First-principles data

We ran r²SCAN+U on trigonal GaAlVF$_{6}$ in P312 and found that its average atomic basin volume of gallium from Bader analysis is 23.8 Å³, its average atomic basin volume of aluminum from Bader analysis is 3.0 Å³, its average atomic basin volume of vanadium from Bader analysis is 11.1 Å³ and its average atomic basin volume of fluorine from Bader analysis is 15.3 Å³. We ran r²SCAN on orthorhombic PdSnSe$_{2}$ in Pmn2$_{1}$ and found that its ΔE$_{f}$ is -0.41 eV atom⁻¹. When monoclinic BaCuZn$_{4}$ in C2/m is calculated with r²SCAN, the ΔE$_{f}$ is -0.15 eV atom⁻¹. We ran r²SCAN on La3ScAg4 in P4/mmm and found that its volume dependence of the magnetic moment, ∂ln m/∂ln V is -4.92 and its bulk modulus is 58.6 GPa. When orthorhombic Se in C222$_{1}$ is calculated with r²SCAN+rVV10, the shear modulus μ is 6.3 GPa, the Young's modulus is 16.5 GPa, the Poisson coefficient is 0.30, the crystallographic density D$_{x}$ is 4.49 g cm⁻³, the bulk modulus is 13.7 GPa and the A$_{U}$ is 5.1. Measurements on Se (amorphous) find a Young's modulus of 10 GPa and a Poisson's ratio of 0.331 (298 K). Measurements on Se (gray, P3121) find a shear modulus of 6.46 GPa. Measurements on Se (hexagonal-rhombohedral, gray, P3121) find a density of 4.8 g/cm³. Measurements on Se (phase not stated) find a bulk modulus of 9.1 GPa (measurement temperature between 1 and 300 K). We ran r²SCAN on tetragonal NiRh$_{2}$Pt in I$\bar{4}$m2 and found that its Re(ε) at 633 nm is -31 and its imaginary part of the relative permittivity at 633 nm is 34. When Sr2Ca17 in R-3m is calculated with r²SCAN, the V/N is 47.4 Å³/atom. When ZnBeSe2 in Pmn21 is calculated with r²SCAN, the Zn 3d orbital occupancy per atom is 10, the centroid of the occupied Zn 3d PDOS (E$_{VBM}$ = 0) is -6.59 eV, the Se 4p orbital occupancy per atom is 4.8 and the centroid of the occupied Se 4p PDOS (E$_{VBM}$ = 0) is -2.84 eV. We ran r²SCAN on orthorhombic RuCuAl in Cmmm and found that its ρλ figure of merit along the worst transport axis is 20.2 ×10⁻¹⁶ Ω m². We ran r²SCAN on monoclinic ordered Ba$_{1.5}$Sr$_{3.5}$Ga$_{2}$ in C2/m and found that its Drude plasma energy ħΩ_p is 0.98 eV, its root-mean-square Fermi velocity is 1.46 ×10⁵ m/s, its resistivity–mean free path product (ρλ) is 83.9 ×10⁻¹⁶ Ω m², its lowest plasma frequency ω$_{p}$ is 0.75 eV, its maximum Drude plasma frequency is 1.24 eV and its ρλ product along the best axis is 61.3 ×10⁻¹⁶ Ω m². We ran r²SCAN on orthorhombic Ca$_{3}$Au$_{7}$Si$_{4}$ in Imm2 and found that its crystallographic density D$_{x}$ is 10.1 g cm⁻³. When orthorhombic Ca$_{6}$TeS$_{4}$ in Cmcm is calculated with r²SCAN+rVV10, the calculated band gap is 0.00 eV. We ran r²SCAN+rVV10 on rhombohedral K$_{3}$Ac$_{3}$PuSe$_{8}$ in R$\bar{3}$m and found that its average partial charge on potassium by Bader partitioning is 0.81 e, its average partial charge on actinium by Bader partitioning is 2.01 e, its average partial charge on plutonium by Bader partitioning is 1.86 e and its average partial charge on selenium by Bader partitioning is -1.29 e. We ran r²SCAN on Y4RuGa in C2/c and found that its DOS at E$_{F}$ is 0.84 per eV per atom. We ran r²SCAN+U on cubic Ba$_{2}$NbMoO$_{6}$ in Fm$\bar{3}$m and found that its E(VB) − E(VB−1) in the spin channel of the valence-band maximum is 0.43 eV. We ran r²SCAN on tetragonal YPd$_{2}$Al$_{2}$ in P4/nmm and found that its average partial charge on yttrium by Bader partitioning is 1.77 e, its average partial charge on palladium by Bader partitioning is -2.39 e and its average partial charge on aluminum by Bader partitioning is 1.51 e. We ran r²SCAN+rVV10 on monoclinic K$_{2}$SiSeS$_{2}$ in C2/m and found that its K 3p orbital occupancy per atom is 6.0, its centroid of the occupied K 3p PDOS (E$_{VBM}$ = 0) is -12.94 eV, its Si 3p orbital occupancy per atom is 2.2, its Se 4p orbital occupancy per atom is 4.9, its centroid of the occupied Se 4p PDOS (E$_{VBM}$ = 0) is -1.15 eV and its S 3p orbital occupancy per atom is 4.8. When trigonal Ba$_{2}$Ni$_{3}$ in P$\bar{3}$m1 is calculated with r²SCAN+rVV10, the Drude plasma energy ħΩ_p is 2.70 eV, the root-mean-square Fermi velocity is 3.17 ×10⁵ m/s, the resistivity–mean free path product (ρλ) is 24.7 ×10⁻¹⁶ Ω m², the lowest plasma frequency ω$_{p}$ is 1.99 eV, the maximum Drude plasma frequency is 2.99 eV and the ρλ product along the best axis is 20.3 ×10⁻¹⁶ Ω m². When monoclinic CdIn$_{2}$NpCl$_{8}$ in P2/m is calculated with r²SCAN+U, the Cd 4d orbital occupancy per atom is 10, the centroid of the occupied Cd 4d PDOS (E$_{VBM}$ = 0) is -7.88 eV, the In 5s orbital occupancy per atom is 1.9, the centroid of the occupied In 5s PDOS (E$_{VBM}$ = 0) is -1.95 eV, the In 5p orbital occupancy per atom is 0.7 and the Np 6d orbital occupancy per atom is 2.1. When Na5TlF6 in C2/m is calculated with HSE, the calculated smallest valence-to-conduction band separation at the same k-point is 5.59 eV, the bandgap calculated with spin–orbit coupling (SOC) is 5.23 eV and the calculated minimum direct band gap with spin-orbit coupling is 5.39 eV. When Nb2Ru3Ga in P4/mmm is calculated with r²SCAN, the ρλ figure of merit along the worst transport axis is 69.9 ×10⁻¹⁶ Ω m² and the current spin polarisation P is -9 %. We ran r²SCAN+U+rVV10 on Tl4CrI6 in Cccm and found that its bulk modulus divided by modulus of rigidity is 1.77, its v$_{l}$ is 2.16 km/s, its transverse wave speed c$_{T}$ is 1.22 km/s, its Debye velocity is 1.36 km/s, its Debye temperature (Θ$_{D}$) is 122 K and its minimum phonon thermal conductivity is 0.23 W m-1 K-1. When orthorhombic SrNiSn$_{3}$ in Cmmm is calculated with r²SCAN, the ρλ figure of merit along the worst transport axis is 43.6 ×10⁻¹⁶ Ω m². We ran r²SCAN on monoclinic Mg$_{4}$Pd$_{2}$In$_{5}$ in P2/m and found that its ρλ figure of merit along the worst transport axis is 18.7 ×10⁻¹⁶ Ω m². When tetragonal CaMg$_{2}$In$_{5}$ in I4/mmm is calculated with r²SCAN, the average atomic basin volume of calcium from Bader analysis is 14.6 Å³, the average atomic basin volume of magnesium from Bader analysis is 8.2 Å³ and the average atomic basin volume of indium from Bader analysis is 32.8 Å³. When orthorhombic Ba$_{3}$Si$_{5}$ in Cmcm is calculated with r²SCAN, the L* (CIELAB colour) is 66, the CIE a* is -3, the b* value is -1 and the chroma C* is 3. We ran HSE on monoclinic SrAcAlS$_{4}$ in P2$_{1}$/m and found that its calculated smallest valence-to-conduction band separation at the same k-point is 3.10 eV, its bandgap calculated with spin–orbit coupling (SOC) is 2.86 eV and its calculated minimum direct band gap with spin-orbit coupling is 3.10 eV. We ran r²SCAN on monoclinic SiO$_{2}$ in P2$_{1}$/c and found that its electron eff. mass (9° off the (100) normal) is 0.54 m₀, its electron effective mass along the b axis is 0.54 m₀ and its electron effective mass in a direction tilted 9 degrees from the c axis is 0.55 m₀. In experiments on SiO2 (amorphous), the electron mass is 0.5 m_e (film, tunnelling effective mass, thermally grown thin oxide, Fowler-Nordheim tunnelling). We ran r²SCAN+rVV10 on orthorhombic PbO in Cmce and found that its V/N is 18.7 Å³/atom. When PbO (P4/nmm) is measured, the volume is 19.84 Å³/atom (diffraction). We ran r²SCAN on orthorhombic Hf$_{3}$NiC in Cmcm and found that its width of the hyperbolic region is 0.00 eV and its average interband dielectric loss factor ε″ over the 800–2500 nm band is 37. We ran r²SCAN+rVV10 on Y4Sb2PSe in P2/m and found that its ρλ figure of merit along the worst transport axis is 28.8 ×10⁻¹⁶ Ω m². We ran r²SCAN on monoclinic Ni$_{5}$Pt$_{6}$In in P2/m and found that its net magnetic moment μ is 0.53 μ_B/atom.